We ran LDA on alpha-rhombohedral B and found that its cell volume per atom is 7.0 Å³/atom. In experiments on it, the volume is 7.32 Å³/atom (diffraction).
When the strontium tin telluride SrSn2Te3 (C2/m, No. 12) is calculated with r2SCAN+SOC, the cell volume per atom is 34.5 Å³/atom.
When Ca2LaNi (P4mm) is calculated with MACE-MPA-0 (machine-learned potential), the cell volume per atom is 31.5 Å³/atom.
When the Ca-Pd-Ni-Al compound CaPdNiAl5 (Imm2, No. 44) is calculated with PBEsol, the cell volume per atom is 17.2 Å³/atom.